Simulation summary

- urea (CH₄N₂O), P = 2 GPa: HSE06+D3 (remark: without LO-TO splitting) ω_max(Γ) 3632 cm-1 [measured: CH4N2O (P-421m): highest zone-centre phonon = 3453 cm⁻¹ (film, FTIR transmission)]